Computed values

At the r²SCAN level, Nb2Fe3Ni in P63/mmc shows a CIE 1976 lightness of 84, an a* of 0.00, a b* coordinate in CIELAB colour space of 1 and a C*_ab of 1.

At the r²SCAN level, the Mössbauer hyperfine parameters of 121Sb in Pt8Cu2Sb in C2/m, #12 shows a Sb Mössbauer shift δ (w.r.t. InSb) of 2.20 mm/s, a Mössbauer quadrupole coupling of antimony of 2.95 mm/s, an EFG tensor eigenvalue V_zz for Sb of -6.73 ×10²¹ V/m² and a quadrupole asymmetry parameter for antimony of 0.50.

According to r²SCAN, MgNi2Zn3 in P6/mmm, #191 has an absorption cross section per particle volume (C_abs/V) for a small sphere immersed in water, 400 to 700 nm of 18 μm²/μm³ and an absorption cross section per particle volume (C_abs/V) for a small sphere immersed in water, 700 to 1350 nm of 6.1 μm²/μm³.

According to r2SCAN+rVV10, Sr2InGeTe5 in Cmc2_1, #36 has an orbital-resolved DOS at E_F for Sr 4d (eV⁻¹ per Sr atom) of 0.054, an orbital-resolved DOS at E_F for In 5s (eV⁻¹ per In atom) of 0.032, an orbital-resolved DOS at E_F for In 5p (eV⁻¹ per In atom) of 0.060, an orbital-resolved DOS at E_F for Ge 4s (eV⁻¹ per Ge atom) of 0.32, an orbital-resolved DOS at E_F for Ge 4p (eV⁻¹ per Ge atom) of 0.14 and an orbital-resolved DOS at E_F for Te 5s (eV⁻¹ per Te atom) of 0.008.

According to r2SCAN+rVV10 shifted to the HSE06 gap, RbLiCaBr4 in P2_1/m, #11 has a direct-transition absorption onset at α = 1 × 10⁴ cm⁻¹ of 5.51 eV, a calculated absorption onset relative to the band gap of 0.14 eV, a direct-transition absorption onset at α = 10 × 10⁴ cm⁻¹ of 6.30 eV, a direct absorption coefficient at 589 nm of 0.00 per μm and a photovoltaic efficiency limit of a 0.5 μm film from direct optical transitions of 0.0 %.

According to r²SCAN, NaCaNi in P-3m1, #164 has a magnetic moment of 0.06 μ_B/atom.

Experimentally, SrSiO3 (C2/c) has a volume of 14.87 Å³/atom (293 K, diffraction). At the r²SCAN level, cubic perovskite strontium metasilicate shows an average volume per atom of 9.8 A^3/atom.

According to r²SCAN, Ti3Mo2Si3 in Amm2, #38 has a density of electronic states at ε_F of 0.59 per eV per atom.